NaHgBiS4 (space group I-4) | r2SCAN+SOC | hole mass (harmonic mean over directions): 0.897 m_e
monoclinic AsGa$_{6}$P$_{2}$Sb$_{3}$ (space group C2/m, No. 12), at the lattice parameters of In$_{6}$AsP$_{2}$Sb$_{3}$ | BEEF-vdW | density of states within about 0.4 eV of the Fermi level: 0.480 states/eV per atom
hexagonal CrNiP (space group P$\bar{6}$2m, No. 189) | r2SCAN | density of states within about 0.4 eV of the Fermi level: 0.435 states/eV per atom | spin polarisation near the Fermi level: 31.35 % | highest zone-centre vibration of the computed cell: 379.5 cm⁻¹ | largest spin moment on one atom: 3.021 μB
hexagonal CHfRu (space group P$\bar{6}$2m, No. 189) | PBEsol | density of states within about 0.2 eV of the Fermi level: 0.508 states/eV per atom | shear modulus (Hill average): 145.8 GPa | Young's modulus (Hill average): 372.1 GPa | elastic constant C11: 461.7 GPa | elastic constant C12: 176.0 GPa | elastic constant C13: 193.1 GPa
trigonal CN$_{2}$TiV$_{2}$ (space group P3m1, No. 156), at the lattice parameters of TiW$_{2}$CN$_{2}$ | PBEsol | lowest optical phonon at the zone centre (negative if imaginary): 151.4 cm⁻¹
ZrZnCuIn (space group F-43m) | HSE06 | bulk modulus: 107 GPa
Sc3Cu2 (space group I4/mmm), at 4 GPa | HSE06 (remark: without LO-TO splitting) | highest zone-center phonon frequency: 226 cm⁻¹
trigonal SSe$_{4}$TeZn$_{6}$ (space group P3m1, No. 156) | mTASK | hole mass (harmonic mean over directions): 0.354 m_e
orthorhombic AlCo$_{6}$In$_{2}$Zr$_{3}$ (space group Immm, No. 71) | PET-OMat-S (machine-learned potential) | transverse speed of sound in a polycrystal: 3.052 km/s | elastic Debye temperature: 410.5 K
trigonal Bi$_{4}$S$_{3}$Sb$_{2}$ (space group P$\bar{3}$m1, No. 164), +1.5% equibiaxial strain in (0001) | PET-OMat-S+D3(BJ) (machine-learned potential) | energy relative to the unstrained cell: 2.482 meV/atom | mean in-plane stress, positive in tension: 1.020 GPa
B2 AlRh (space group Pm$\bar{3}$m, No. 221) | CHGNet 0.3.0 (machine-learned potential) (remark: without LO-TO splitting) | highest zone-center phonon frequency: 149 cm⁻¹
tetragonal GaKPo$_{2}$ (space group I4/mcm, No. 140) | optB88-vdW (remark: doubtful: it includes the strain energy of another functional's geometry) | formation energy: -0.56 eV per atom
CaSnS2 (space group P4/mmm) | B3LYP | volume: 25.1 Å³ per atom
tetragonal BeS (space group P4$_{2}$/mnm, No. 136), uniaxial [001] strain of -0.5% | PBEsol | energy relative to the unstrained cell: 0.231 meV/atom | uniaxial stress, positive in tension: -0.836 GPa
trigonal Ba$_{2}$H$_{2}$S (space group P$\bar{3}$m1, No. 164) | AM05 | mean electron effective mass: 0.70 electron masses
tetragonal GaN$_{2}$Y (space group I$\bar{4}$2d, No. 122) | mTASK | mean electron effective mass: 0.60 electron masses
monoclinic AuPS$_{2}$ (space group Cm, No. 8), uniaxial [001] strain of +0.8% | HSE06+D3 (remark: without LO-TO splitting) | highest zone-center phonon frequency: 694 cm⁻¹
chalcopyrite AlCuSe$_{2}$, -2% equibiaxial strain in (100) | HSE06 | computed smallest direct gap: 2.347 eV [experiment: unstrained AlCuSe2 (chalcopyrite, I-42d): band gap 2.67 eV]
CeCuGe (space group P63/mmc), +0.8% biaxial strain in the (0001) plane | PBEsol | lattice constant a: 4.234 Å | lattice constant c: 7.606 Å | density: 7.772 g/cm³ | mean distance to the nearest neighbour: 2.662 Å | shortest distance from Ce to its first shell of neighbours: 3.097 Å | longest distance from Ce to its first shell of neighbours: 3.097 Å [experiment: unstrained CeCuGe (P63/mmc): a = 4.291, c = 7.889 Å (diffraction)]
trigonal AlAs$_{3}$Ga$_{7}$N$_{5}$ (space group P3m1, No. 156), -1.5% equibiaxial strain in (0001) | HSEsol | volume: 14.4 Å³ per atom
cubic GaMgPdZr (space group F$\bar{4}$3m, No. 216) | r2SCAN | density: 6.876 g/cm³ | mean distance to the nearest neighbour: 2.839 Å | lattice constant a: 6.556 Å | mean distance from the Ga site to its 8 nearest neighbours: 2.839 Å
tetragonal AgMg$_{4}$Rh (space group P4/mmm, No. 123), under an applied pressure of 4.5 GPa | HSE06 | volume: 17.0 Å³ per atom
orthorhombic Co$_{3}$Nb$_{2}$Rh$_{3}$ (space group Fmmm, No. 69) | HSE06 | density of states within about 0.4 eV of the Fermi level: 0.413 states/eV per atom | energy of mixing from NbRh3 and NbCo3 in the Pm-3m structure: 38.72 meV/atom
orthorhombic ordered Ba$_{0.5}$Sr$_{0.5}$O$_{2}$ (space group Cmmm, No. 65), -0.5% equibiaxial strain in (100) | r2SCAN+D4 | volume: 15.1 Å³ per atom